HSE06 predicts that Cs2Pb2O3 (P-1) has a calculated band gap of 3.2 eV.
r2SCAN+rVV10 predicts that a (1 0 0)-oriented Li2S4SnZn surface (No. 82) (against: ZnS) (remark: a learned potential puts a cut that couldn't be used 0.12 J/m² lower) has a semilocal ionisation energy of 7.13 eV and a semilocal electron affinity of 4.46 eV.
r2SCAN+rVV10 gives a (1 1 -2)-oriented In6IrLi9MgPd7 surface (No. 3) a surface energy of 1.1 J/m².
r2SCAN gives a (2 1 0)-oriented beta-CuPd surface a work function of 4.8 eV.
r2SCAN predicts that IO7Ta3 (No. 63) has a net moment of 0.0 μB per atom.
r2SCAN gives C7Y4 (No. 14) a calculated band gap of 0.0 eV.
r2SCAN gives the (010) surface of RhTa7Nb7TcO40 (Cm) a surface energy of 1.1 J/m².
r2SCAN+U predicts that Na3Dy4Cu24BeO32 (R3) (remark: 4f moments left out) has a largest atomic moment of 0.59 μB, a magnetisation of 0.00 T and a lead of parallel spins over the best other order of -53 meV per magnetic atom.
In the lab, Al2Cu3 (phase not stated) shows a formation enthalpy of -26.2 kcal/mol (298 K). r2SCAN predicts that Al2Cu3 (No. 139) has an energy of formation of -0.2 eV per atom.
r2SCAN gives C5Sc2Zr3 (No. 166) a bulk modulus of 197 GPa.
a Pourbaix diagram (r2SCAN, with tabulated energies of ions and oxides) gives GdLiN4Si2 (No. 82) (pH: 7) a driving force to decompose in water at pH 7 and 1.23 V of 3.14 eV per atom, a share of its atoms other than O and H that dissolve or leave as gas at pH 7 and 1.23 V of 100 % and a volume of the solids with oxygen that it turns into at pH 7 and 1.23 V, over its own of 0.0.
r2SCAN predicts that a (2 1 1)-oriented Ac3GeN surface (No. 221) (remark: perhaps lowered by a distortion) has a surface energy of 0.6 J/m².